{"formula": "triclinic CdZnMg₂O₄", "sg": "P1", "case": "ordered, space group P1", "xc": "HSE", "threshold energy for strong absorption (10 per micrometer) [eV]": 4.511, "reflectance at 589 nm [%]": 9.825, "real refractive index (589 nm)": 1.913, "extinction coefficient k at 589 nm": 0.000, "real refractive index (193 nm)": 2.133, "extinction coefficient k at 193 nm": 0.468}
{"formula": "chalcopyrite AlCuSe₂", "case": "+1.5% biaxial strain parallel to (100)", "xc": "MS-B86bl", "directional harmonic mean hole mass ⟨1/mh*⟩⁻¹ [mₑ]": 0.446, "E_strained − E_unstrained [meV per atom]": 2.341, "mean in-plane normal stress in the tension-positive convention [GPa]": 1.337}
{"formula": "orthorhombic Al₆CuCo₅", "sg": "Cmmm", "xc": "SevenNet-0 (machine-learned potential)", "bulk modulus [GPa]": 170}
{"formula": "orthorhombic MgCd₃S₂Te₂", "sg": "Pmm2", "case": "+1.6% biaxial strain parallel to (100)", "xc": "HSE", "calculated smallest direct gap [eV]": 1.619}
{"formula": "cubic TiPd", "sg": "Pm3̄m", "case": "under an applied pressure of 16 GPa", "xc": "GGA-PBEsol", "cell volume per atom [A^3/atom]": 14.2, "experimental value": "TiPd (Pm-3m) at ambient pressure: volume = 16.08 Å³/atom (diffraction)"}
{"formula": "hexagonal VSe", "sg": "P6₃/mmc", "case": "+2% biaxial strain parallel to (0001)", "xc": "r²SCAN", "remark": "not the ground state", "spin polarisation in the vicinity of the Fermi level [%]": 26.64, "maximum site-projected spin moment [Bohr magnetons]": 2.730, "E_strained − E_unstrained [meV per atom]": 7.275, "mean in-plane normal stress in the tension-positive convention [GPa]": 2.977}
{"formula": "cubic Rh₇Au", "sg": "Fm3̄m", "case": "uniaxial [110] strain of -1.2%", "xc": "HSE", "calculated band-gap energy [eV]": 0.00}
{"formula": "zincblende Si₀.₅Sn₀.₅", "xc": "r²SCAN", "directional harmonic mean hole mass ⟨1/mh*⟩⁻¹ [mₑ]": 0.110}
{"formula": "tetragonal ZnPd₂Ag", "sg": "P4/mmm", "case": "initially P4/mmm", "xc": "rMS-RPBEl", "cell volume per atom [A^3/atom]": 15.0}
{"formula": "C32H22CuN8O4S4", "sg": "P1", "case": "at 2 GPa", "xc": "r2SCAN+D3(BJ)", "maximum site-projected spin moment [Bohr magnetons]": 0.364}
{"formula": "rhombohedral ZnMgSSe", "sg": "R3m", "xc": "r²SCAN", "CBM effective mass [mₑ]": 0.20}
{"formula": "Ba2Pb2Sb2O", "sg": "I4/mmm", "xc": "SevenNet-l3i5 (machine-learned potential)", "Hill shear modulus [GPa]": 12.47, "VRH Young's modulus [GPa]": 33.67, "stiffness matrix element C11 [GPa]": 63.65, "stiffness matrix element C12 [GPa]": 38.97, "stiffness matrix element C13 [GPa]": 22.14, "stiffness matrix element C33 [GPa]": 51.08}
{"formula": "rhombohedral PtCuO₃", "sg": "R3̄", "xc": "r²SCAN", "cell volume per atom [A^3/atom]": 10.7}
{"formula": "monoclinic Hg₂Pb₃S₂Te₃", "sg": "Cm", "case": "uniaxial [010] strain of +0.8%", "xc": "GGA-PBEsol", "E_strained − E_unstrained [meV per atom]": 0.193, "uniaxial stress (tension positive) [GPa]": 0.296}
{"formula": "ε-Fe₃Ge", "xc": "r²SCAN", "cell volume per atom [A^3/atom]": 12.3, "experimental value": "volume = 12.21 Å³/atom (diffraction)"}
{"formula": "monoclinic InSc₂Se₄Cl", "sg": "C2/m", "xc": "GGA-PBEsol", "bulk modulus [GPa]": 71}